DFT results

According to r2SCAN+U, AsCsNiO4 (space group R-3) has a shear modulus G of 25 GPa and an elastic modulus of 64 GPa.
As measured, LaSc3(BO3)4 (phase not stated) has a thermal conductivity of 3.52 W/(m K) (undoped host). According to r2SCAN+U, β-LaSc3(BO3)4 (space group R32) (temperature: 300) has a c-axis lattice thermal conductivity at 300 K from the Boltzmann transport equation with r2SCAN+U of 2.73 W m⁻¹ K⁻¹.
At the r2SCAN+rVV10 level, SbSe6Te2 (space group P-31m) shows a total magnetic moment per atom of 0.00 μB/atom.
At the DD-r2SCANH with spin-orbit coupling level, Nb2S10Sb (space group P21212) shows a computed VBM–CBM gap of 2.27 eV.
At the r2SCAN's bands fitted to HSE06's (with spin-orbit coupling) level, aluminum selenide (space group Cc) shows a HSE06+SOC band gap of the bands used of 2.89 eV.
According to r2SCAN+rVV10, AsErSe (space group Pnma) has a mean free path above which phonons carry half of the heat at 300 K (Boltzmann transport, r²SCAN) of 19.3 nm, a τ_4ph⁻¹/τ_tot⁻¹ for heat-carrying modes (r2SCAN-BTE, T = 300 K) of 8.5 % and a gain in phonon thermal conductivity at 300 K on removing isotope scattering (r2SCAN with a dispersion correction) of 2.4 %.
At the full matrix elements in PBEsol, on HSE06's bands level, Ba2CuO4Sc (space group P4/mmm) shows an electron mobility μe (full matrix elements) of 10 cm² V⁻¹ s⁻¹.
According to r2SCAN+rVV10, GaH5Mg (space group Pnma) has a computed VBM–CBM gap of 4.32 eV.
According to r2SCAN+rVV10, Cd2ZnSe2S (space group Imm2) has a bulk modulus B0 of 61 GPa.
According to DFT-HSE06, defect chalcopyrite HgIn2Te4 (space group I-4) has a density of states effective mass for electrons mde with the HSE06 hybrid functional of 0.11 m_0, a HSE06 Fermi surface complexity factor for electrons of 0.9, a smallest principal electron effective mass (HSE06) of 0.10 m_0, a me* (HSE06, heaviest direction) of 0.15 m_0, a smallest HSE06 direct gap between the first and second conduction bands near the band edge of 0.75 eV and an assured electron Fermi-surface complexity factor Nv*K* at the HSE06 level of 0.9.
According to DFT-HSE06, praseodymium indate perovskite (remark: 4f levels left out) has a computed VBM–CBM gap of 4.22 eV.
According to r2SCAN+rVV10, Ag2CdSeSnTe3 (space group Cm) has a shear modulus G of 12 GPa and an elastic modulus of 34 GPa.
At the Boltzmann equation in the hybrid HSE06 level, HfSbTe (space group Immm) (remark: without scattering by electrons; metallic, and in good metals electrons carry most of the heat; the lattice part leaves out scattering by electrons, so may be too high) shows a max/min LTC anisotropy at 300 K (DFT-HSE06 + BTE) of 1.62, a lattice contribution to the thermal conductivity at 300 K, minimized over direction (Boltzmann equation, HSE06 hybrid functional) of 8.68 W m⁻¹ K⁻¹ and a Tr(κph)/3 at 300 K at the HSE06 level of 10.88 W m⁻¹ K⁻¹.
According to Boltzmann equation in the hybrid HSE06, with Mg's mass set to 200.6, Hg4MgTe5 (space group I-4) (temperature: 300, mass of: Mg, mass: 200.6) has a coherence fraction κC/κL at 300 K (HSE06 phonon BTE, one element's mass changed) of 6.78 %, a Γ_4ph/Γ_total of heat-carrying modes (300 K, BTE, HSE06, modified mass for one element) of 37.7 %, a κL-weighted median phonon MFP at 300 K (HSE06 BTE, one element's atomic mass modified) of 86.4 nm, an a-axis lattice thermal conductivity at 300 K (BTE, HSE06, atomic mass of one element modified) of 1.37 W m⁻¹ K⁻¹, a lattice thermal conductivity along the b axis at 300 K from the Boltzmann transport equation in HSE06 with the atomic mass of one element changed of 1.37 W m⁻¹ K⁻¹ and a κ_lat,c (300 K, BTE, HSE06, mass substitution on one element) of 1.30 W m⁻¹ K⁻¹.
In experiments on Ba3O13V4 (C2/c), the volume is 16.68 Å³/atom (diffraction). At the DFT-r2SCAN level, Ba3O13V4 (space group C2/c) shows a cell volume per atom of 16.9 Å³/atom.
At the HSE06 with independent particles level, Gd2H4S (space group R-3m) shows a HSE06 high-frequency dielectric constant in the independent-particle approximation of 6.46 and an optical absorption coefficient at 193 nm (HSE06 bands) of 115.95 per μm.